DFT results

[DFT-PBEsol] rutile-type PdF2 (P42/mnm): volume = 13.5 Å^3/atom; vs observed: volume 13.87 Å³/atom (diffraction)
[DFT (r2SCAN)] orthorhombic Fe₅As (Cmmm, orthorhombic) (remark: doubtful: it relaxed to a cell whose proportions differ from the given one's by over 8%): volume = 12.3 Å^3/atom
[vdW-DF-cx] hexagonal Zn₃CuSc₃Si₂ (P6̄2m, hexagonal): volume = 15.9 Å^3/atom
[r2SCAN+rVV10] tetragonal FeHfGe (P4/nmm, tetragonal): volume = 15.5 Å^3/atom
[PET-OMat-S (machine-learned potential)] MgScZnIn (F-43m): volume = 20.5 Å^3/atom
[DFT (r2SCAN)] Ca2Ni (P-1): volume = 29.0 Å^3/atom
[PET-MAD-S 1.6 (machine-learned potential)] Ag4AuSnBi2 (P-4m2): volume = 21.9 Å^3/atom
[DFT-PBEsol] trigonal Ga₂In₂PSb₃ (P3m1, trigonal): volume = 29.2 Å^3/atom
[DFT (r2SCAN)] monoclinic Pd₄ZrHf₃Ge₄ (Cm, monoclinic): volume = 17.5 Å^3/atom
[HISS] orthorhombic IrMn₃TiHf₃ (Pmmm, orthorhombic): volume = 15.6 Å^3/atom
[DFT (r2SCAN)] triclinic GeSn₂C₃ (P1, triclinic): volume = 18.6 Å^3/atom
[EAM (force field)] orthorhombic CuPtFe (Imm2, orthorhombic): volume = 12.1 Å^3/atom